{"formula": "HfCoPt2", "sg": "No. 139", "case": "(100) surface plane, t_film = 7.8 Å", "xc": "HSE06 hybrid DFT", "calculated band gap [eV]": 0.00}
{"formula": "HfTi3CrC5", "sg": "No. 160", "case": "neutral hafnium vacancy defect, 40-atom host supercell", "xc": "r2SCAN meta-GGA", "mean outward shift of the defect site's first shell of neighbours [Å]": 0.057, "largest shift of a host atom [Å]": 0.076}
{"formula": "Cu2RhSe4", "sg": "P2/m", "case": "neutral Se vacancy (next to 2 Cu, 1 Rh and 1 Se), 28-atom cell", "xc": "HSE06 hybrid DFT", "density of states within about 0.4 eV of the Fermi level [states/eV per atom]": 0.324}
{"formula": "CdZn4S5", "sg": "Imm2", "case": "(100) surface, 7.7 Å film", "xc": "SOGGA", "ionization potential [eV]": 5.97}
{"formula": "TaNb5Mo6", "sg": "No. 12", "case": "manganese atom occupying a niobium lattice site (site 3 of 3), sublattice concentration 1/10", "xc": "HSE06 hybrid DFT", "remark": "doubtful: it includes the strain energy of another functional's geometry", "substitution energy [eV]": 2.72}
{"formula": "HfNb2WN4", "sg": "No. 187", "case": "neutral interstitial nitrogen, 32-atom host supercell", "xc": "r2SCAN meta-GGA", "density of states within about 0.4 eV of the Fermi level [states/eV per atom]": 0.297}
{"formula": "BaLaTe2", "sg": "No. 166", "case": "(11-20) surface plane, t_film = 4.6 Å", "xc": "rMS-RPBEl", "density of states within about 0.2 eV of the Fermi level [states/eV per atom]": 0.811}
{"formula": "β-PdCu", "case": "arsenic atom occupying a palladium lattice site, sublattice concentration 1/16", "xc": "r2SCAN meta-GGA", "lattice constant a [Å]": 2.981, "mean distance from the doped site to its 8 nearest neighbours [Å]": 2.570, "change in volume per atom [%]": 0.116}
{"formula": "Na2PdCl6", "case": "neutral sodium vacancy defect in a sheet, 36-atom host supercell", "xc": "HSEsol", "calculated widest gap near the Fermi level [eV]": 2.563, "calculated gap between filled and empty levels [eV]": 0.140, "net spin moment of the cell [μB]": 1, "largest spin moment on one atom [μB]": 0.160}
{"formula": "FeZrAs2", "sg": "No. 129", "xc": "HSE06 hybrid DFT", "density of states within about 0.4 eV of the Fermi level [states/eV per atom]": 0.281}
{"formula": "Ti4GaGeN2", "sg": "No. 187", "case": "tin atom occupying a gallium lattice site, sublattice concentration 1/4", "xc": "DFT-LDA", "density of states within about 0.4 eV of the Fermi level [states/eV per atom]": 0.515}
{"formula": "V11Ru", "sg": "No. 71", "case": "(001) surface plane, t_film = 12.5 Å", "xc": "SOGGA", "density of states within about 0.2 eV of the Fermi level [states/eV per atom]": 1.352}
{"formula": "A15 V3Au", "sg": "No. 223", "case": "cobalt atom occupying a gold lattice site, sublattice concentration 1/8", "xc": "v2-sregTM", "density of states within about 0.4 eV of the Fermi level [states/eV per atom]": 1.366}
{"formula": "C54 RuAl2", "xc": "PBE0", "calculated widest gap near the Fermi level [eV]": 1.311, "calculated gap between filled and empty levels [eV]": 1.311, "measured": "band gap 0.3 eV (polycrystal, 95% dense, Arrhenius fit of resistivity above 500 K)"}
{"formula": "Pd3TeS2", "sg": "R32", "xc": "DFT-LDA", "remark": "doubtful: it includes the strain energy of another functional's geometry", "energy of formation [eV per atom]": -0.29}
{"formula": "wurtz-stannite MgCu2SiSe4", "case": "cobalt atom occupying a copper lattice site, sublattice concentration 1/8", "xc": "r2SCAN meta-GGA", "net spin moment of the cell [μB]": 2, "largest spin moment on one atom [μB]": 1.845}
{"formula": "Ti6CN2", "sg": "No. 136", "case": "(001) surface plane, t_film = 13.7 Å", "xc": "HSE06 hybrid DFT", "work function [eV]": 3.02}
{"formula": "HfPd4Al3", "sg": "No. 166", "case": "(11-20) surface plane, t_film = 8.8 Å", "xc": "HSE06 hybrid DFT", "remark": "doubtful", "density of states within about 0.2 eV of the Fermi level [states/eV per atom]": 0.384}
{"formula": "Au3Ge2", "sg": "P-1", "xc": "r2SCAN-L", "density of states within about 0.2 eV of the Fermi level [states/eV per atom]": 0.339}
{"formula": "TiZnIn2", "sg": "No. 123", "xc": "HSE12s", "elastic constant C33 [GPa]": 166.4, "elastic constant C44 [GPa]": 47.53, "Poisson's ratio (Hill average)": 0.263}
{"formula": "cubic perovskite KTaO3", "case": "niobium atom occupying a potassium lattice site, sublattice concentration 1/8", "xc": "mTASK", "remark": "doubtful: the moment doesn't fit the electron count, so bands are partly filled on this k-mesh", "net spin moment of the cell [μB]": 0.889, "largest spin moment on one atom [μB]": 1.078}
{"formula": "Li4GeO4", "sg": "No. 63", "xc": "mBEEF", "volume [Å³ per atom]": 9.4, "measured": "volume 9.60 Å³/atom (diffraction)"}
{"formula": "LaFeCoAsN", "sg": "No. 36", "xc": "HSE06 hybrid DFT", "remark": "doubtful", "calculated band gap [eV]": 0.00}
{"formula": "Ta3Mn3Co3Al2Ga", "sg": "No. 44", "xc": "r2SCAN meta-GGA", "volume [Å³ per atom]": 12.8}